Simulation summary

* KHf20Ta6C24Se4 (P2/m, #10): r²SCAN volume 14 Å³/atom
* SrCaTeSe (R3m, #160): r2SCAN+rVV10 volume 31 Å³/atom
* SnO(SO4) (Pnma): HSE06 volume 13 Å³/atom
* Ga2Ti2O7 (P21/c): r²SCAN volume 13 Å³/atom
* CoNi2 (P6_3/mmc, #194): r²SCAN volume 11 Å³/atom
* CdInAsTe (Pmn2_1, #31): r2SCAN+rVV10 volume 31 Å³/atom
* BaZr6C3O6 (P-31m): GGA-PBEsol volume 15 Å³/atom
* LiNiSb (F-43m, #216): r2SCAN+rVV10 volume 17 Å³/atom
* La8Bi7IO32 (P1), no spin: r²SCAN volume 15 Å³/atom
* ZnNi(CN)4 (P4_2/mcm, #132), non-spin-polarized: r²SCAN volume 18 Å³/atom
* MgNiN (P4_2/mmc, #131): r²SCAN volume 12 Å³/atom
* Ga2O3 (P-3m1, #164): r2SCAN+rVV10 volume 11 Å³/atom; vs expt.: Ga2O3 (C2/m): volume = 10.44 Å³/atom (273 K, diffraction)